formula	symmetry	system	lab value	method	remark	calculated lowest direct bandgap [eV]
YAl3N4	Cmmm	(001) plane strained biaxially by +3%, remaining dimensions unchanged	-	LDA	-	1.699
CdZnV2O7	C2	-	-	LDA	-	2.372
ordered Hg0.5Zn0.5S	R3m	-	-	HSE06	-	1.476
ordered Sn0.5Ge0.5S	Cm	(001) plane strained biaxially by +1.5%, remaining dimensions unchanged	-	r2SCAN	doubtful: it relaxed to a cell whose proportions differ from the given one's by over 8%	0.409
LiI	Fm-3m	-	band gap = 6.1 eV (rock salt, mostly low-temperature values)	GW (G₀W₀@PBE)	-	6.295
PbCO4	I4_1md	-	-	r2SCAN	-	0.279
CsGeBr3	Pm-3m	lattice parameters set to CsSnBr3 values	-	HSE06	-	1.834
InGa3O6	R3	+2.4% uniaxial strain along [0001]	In0.5Ga1.5O3 (alloy, monoclinic beta-Ga2O3 type (dominant), C2/m): band gap = 4.55 eV (film)	PBE+D3(BJ)	-	1.804